an isolated pair of neutral Be and Si atoms, lowest electronic state found, relative to the separate atoms by scalar-relativistic LDA (remark: not checked against measurements) -> V(r = 1.2 Å) 10.18 eV, V(r = 1.3 Å) 6.561 eV, V(r = 1.4 Å) 3.877 eV, V(r = 1.5 Å) 1.687 eV, V(r = 1.6 Å) 0.117 eV, V(r = 1.8 Å) -1.573 eV
a-In-Ga-O (cation ratio In:Ga = 1:2), O atom (bonded to 1 In and 2 Ga; 3.67 Å from the defect) at interstitial H (charge -1; as H on metal; nearest metals In at 1.8 Å, In at 2.0 Å, Ga at 2.8 Å, In at 3.0 Å and In at 3.6 Å) by r2SCAN meta-GGA (remark: such values missed their lab check; a learned potential made the glass; usually not the lowest form at this charge; includes a lasting rearrangement of the glass) -> nuclear quadrupole coupling constant C_Q of ¹⁷O 6.28 MHz, electric-field-gradient (EFG) asymmetry η 0.43
C$_2$H$_5$* → CH$_3$* + CH$_2$* on Si-terminated NiSi$_2$(111) by rev-vdW-DF2 (remark: not checked against measurements) -> ΔE$_{rxn}$ (species adsorbed separately) 0.46 eV
a-HfO$_2$ (6.7 OH/nm²), Si atom (bonded to 3 C and Cl) of intact adsorbed SiMe3Cl, adsorbed at an areal density of 0.84/nm² by r²SCAN ΔSCF on r²SCAN+rVV10 geometries (remark: not checked against measurements; one small patch, and a learned potential made the glass) -> Si 2p3/2 binding energy shift relative to Si bonded to 3 C and one Cl in gas-phase SiMe3Cl -0.70 eV, initial-state part of the Si 2p3/2 shift (relative to Si bonded to 3 C and Cl in gaseous SiMe3Cl) 0.32 eV, final-state (screening) part of the Si 2p3/2 shift (relative to Si bonded to 3 C and Cl in gaseous SiMe3Cl) -1.02 eV
clean (0001) surface of ruthenium, inhibitor layer of butanal (bound by butanal → C4H7O* + ½ H2), 1.57 nm² supercell, coverage of 0.6 molecules/nm² by r²SCAN+rVV10 -> mean d(C-Ru) of the bonds to the surface 2.28 Å, mean d(O-Ru) of the bonds to the surface 2.20 Å, mean Bader (QTAIM) charge of a molecule's largest adsorbed fragment -0.63 e, Δμ per cell vs. the uninhibited surface (positive for positive end outward) 0.44 e Å
gas-phase dissociation Ta(vinyl)Cl4⁻ → Ta(vinyl)Cl3 + Cl⁻ by ωB97M-V//ωB97X-D3(BJ) (remark: not checked against measurements) -> ΔE of dissociation at 0 K 2.51 eV
lutetium nickel silicide Lu$_3$Ni$_6$Si$_2$ (Im$\bar{3}$m), after r2SCAN structural relaxation by HSE06 hybrid DFT -> ρ₀λ product (constant mean free path approximation) 104 ×10⁻¹⁶ Ω m²
O penetration TS at NiAl(110) (Al/Ni-terminated), adsorbed oxygen at 10.0 atoms per nm² (7 per cell), only the most loosely bound atom going subsurface, between its most favorable sites on the surface and at most 2.15 Å below it by rev-vdW-DF2 (remark: the saddle leads to a state with another adatom moved) -> largest atomic displacement in the host lattice caused by all the cell's oxygen atoms together 1.48 Å, substrate deformation energy per supercell caused by all its O atoms 5.95 eV
amorphous In-Ga-Zn oxide (In:Ga:Zn = 1:3:6), Zn atom (bonded to 4 O at 1.88 to 2.03 Å), defect-free, quenched sample 3 by r2SCAN meta-GGA (remark: such values missed their lab check; a learned potential made the glass) -> nuclear quadrupole coupling constant C_Q of ⁶⁷Zn 24.4 MHz, electric-field-gradient (EFG) asymmetry η 0.67
gaseous TaCl5(PH3)⁺, doublet, in loosely held pieces, cation of: pentachloro(phosphine)tantalum by ωB97X-D3(BJ) (remark: DFT may falsely share the charge between the ion's pieces) -> shortest Ta–Cl distance 2.233 Å, distance between Ta and P 4.197 Å
CaF2-type CoSi$_2$ by r²SCAN + Boltzmann transport (remark: this method missed its lab check) -> intrinsic (phonon-limited) resistivity ρ at 295 K 8.76 μΩ·cm, intrinsic (phonon-limited) resistivity ρ at 373 K 11.7 μΩ·cm, intrinsic (phonon-limited) resistivity ρ at 673 K 22.6 μΩ·cm
dimerized Si(100) (2×1) fully covered by OH/H pairs, one per dimer, with the OH groups in line along one side of the row, C atom (in a molecule with no bond to the surface; bonded to 3 H and C) of intact adsorbed EtOH, adsorbed at an areal density of 0.85/nm² by r²SCAN+rVV10 -> d(C–H) 1.09 Å, C–C bond length 1.51 Å, height along the surface normal, measured from the adsorbate-free slab's topmost heavy atom 2.3 Å
hexagonal NbSi$_2$, after r2SCAN structural relaxation by r2SCAN meta-GGA -> ⟨v$_F$⟩ 4.91 ×10⁵ m/s
amorphous 2:1:1 indium-gallium-zinc oxide, Ga atom (bonded to 4 O at 1.84 to 1.89 Å), sample 1, generated by quenching, no defect introduced by r²SCAN with semicore states (remark: such values missed their lab check; a learned potential made the glass) -> C_Q (e²qQ/h) of ⁷¹Ga 23.4 MHz
Ru_3 on single-layer WS$_2$, most favorable adsorption geometry found, cluster unreacted with the surface by rev-vdW-DF2 (remark: the same calculation in r2SCAN+rVV10 missed its lab check) -> energy released per atom when isolated adatoms aggregate into the cluster (positive if exothermic) 1.04 eV, per-atom energy with the bulk metal as zero 3.25 eV, E$_b$/n relative to isolated gas-phase atoms (positive = bound) 3.91 eV
bare TiN(100), reaction AlHMe2 → C2H6Al* + H* (by C-H scission, with the H going to the surface's N; AlHMe2 = hydridodimethylaluminium), 1.16 nm² cell by RPBE//r²SCAN+rVV10 (remark: not checked against measurements) -> reaction energy before product desorption, relative to the separated reactants 0.40 eV
amorphous InGaZnO4 of low density (5.53 g/cm³), O atom (bonded to 2 In and 1 Zn; 2.84 Å from the defect) at an O vacancy holding two H (charge +2; as one H on metal and a hydroxyl; the missing O was bonded to 1 In, 1 Ga and 1 Zn; nearest metals Zn at 1.9 Å, In at 2.1 Å, Ga at 2.7 Å, Zn at 3.4 Å and Zn at 3.4 Å) by r2SCAN meta-GGA (remark: not checked against measurements; a learned potential made the glass; without the cell's charged background, about 0.2 eV higher per unit of positive charge; with the core hole its sign may differ) -> initial-state O 1s core-level shift (CLS) from the mean O binding energy in the defect-free film -0.47 eV, O 1s binding energy shift in the initial-state approximation, relative to the same atom without the defect 0.12 eV
Fe in place of Ti paired with a vacancy of O at the head-to-tail 90° domain wall on (101) in tetragonal PbTiO3, charge +1, defect at (0.5, 0.5, 0.5) and (0.5, 0.5, 1) of the non-polar parent's cell, one defect per 89 Å² of wall by PBEsol on r²SCAN+rVV10 geometries (remark: not checked against measurements; the periodic cell distorts the wall's potential step; uncorrected for its images' field, which can attract the wall; a lower bound) -> highest overall energy barrier for domain-wall motion past the defect in the easier direction 0.155 eV, overall energy barrier for the domain wall to pass the defect, harder direction 0.581 eV
wurtzite GaN (P63mc), Sb on Ga's site, neutral, 1e20 defects/cm³, averaged over directions by HSE06 (partly with r²SCAN force constants) + T-matrix and Boltzmann transport (remark: the same calculation in r2SCAN missed its lab check) -> drop in κ$_{lat}$ at T = 300 K 62 %, excess thermal resistivity at 300 K 6.7 m K/kW
splitting of chemisorbed MoOBr$_2$ into adsorbed MoBr$_2$ and an oxygen adatom on Si-terminated Mo$_3$Si(110) by rev-vdW-DF2 (remark: this method puts whole depositions too far uphill) -> ΔE$_{rxn}$ (species adsorbed separately) 0.14 eV
O vacancy near the interface of orthorhombic Hf$_{0.5}$Zr$_{0.5}$O$_2$(100) on amorphous SiO$_2$, depth 5.7 Å into o-Hf$_{0.5}$Zr$_{0.5}$O$_2$ measured from interface 2, 2 Hf + 1 Zr coordination by r2SCAN meta-GGA (remark: one site in one model; the same calculation in HSE06 missed its lab check) -> effective correlation energy U for defect charge q = -1 -0.06 eV
Y6Pt13Ga4 (Im-3m) by r2SCAN meta-GGA -> unit-cell edge length a 9.497 Å; vs experimental value: a = 9.447 Å (293 K, diffraction)
zinc blende GaN with Dy on 8.33% of the cation sites, stress-free, one quasi-random Ga44Dy4N48 cell by r²SCAN+rVV10 -> Bader charge of Ga (average) 1.64 e, Bader charge of Dy (average) 1.89 e, Bader charge of N (average) -1.66 e
2×1-reconstructed (100) face of germanium with each row consisting of identically oriented OH–Ge–Ge–H dimers, band of the torsion of OH bonded to Ge (the higher in wavenumber of 2 such; one mode per cell) at the reacting site after the step O-H* + Hf(NEtMe)4 → O-Hf(NEtMe)3* + HNEtMe, simulation cell of 1.3 nm² by DFT (PBEsol) (remark: not checked against measurements; the product may have lower forms; rough, from few k-points) -> per-cell infrared absorption intensity summed over x and y in the surface plane 46 km/mol